Calculated properties

When Ba₃ZnP₂S (P4/mmm) is calculated with PBE, the computed minimum direct energy gap is 0.861 eV.

We ran PBEsol on La₂Co₃ (Cmce) ((001) in-plane biaxial strain of +2%) and found that its volume per atom is 18.2 Å^3/atom. When unstrained La2Co3 (Cmce) is measured, the volume is 19.59 Å³/atom (diffraction).

When Ag₂CuBr₃ (P3̄m1) is calculated with r2SCAN+D3(BJ) (remark: doubtful: it includes the strain energy of another functional's geometry), the formation energy is -0.47 eV/atom.

We ran GFN1-xTB (tight binding) on WNbS₂Se₂ (P3m1) and found that its DOS near E_F (about ±0.2 eV) is 0.769 states/eV per atom.

We ran MACE-MPA-0 (machine-learned potential) on Co3Cu2 (Immm) and found that its polycrystalline shear modulus in the Voigt-Reuss-Hill approximation is 76.23 GPa and its modulus of elasticity (Hill average) is 198.8 GPa.

We ran PBE on Ba₂ZrSnO₆ (P4/mmm) and found that its m_e* is 0.30 m₀.

We ran PBEsol on PbSnSeTe (P4/mmm) (at 4 GPa) and found that its volume per atom is 28.1 Å^3/atom.

When WMoN₂ (P3̄m1) (sheared by +4.5% between the [0001] and [11̄00] axes) is calculated with rSCAN, the DOS near E_F (about ±0.2 eV) is 0.442 states/eV per atom and the average Fermi velocity is 7.259 10⁵ m/s.

We ran HSE06@PBE on bismuth antimonate (BiSbO₄) (Cmmm) and found that its computed minimum direct energy gap is 2.932 eV.

When Ba₂SnTiO₆ (Amm2) is calculated with PBEsol, the m_e* is 0.41 m₀.

When KGe3P3 (Pmc21) (-1.2% biaxial strain in the (001) plane) is calculated with PET-MAD-S 1.6+D3(BJ) (machine-learned potential), the ΔE vs. the undeformed cell is 1.638 meV/atom and the mean biaxial stress (tension positive) is -0.921 GPa.

We ran PBE on TiCoNiSi₃ (R3m) ((0001) in-plane biaxial strain of -1%) and found that its strain perpendicular to the (0001) plane is 0.904 %.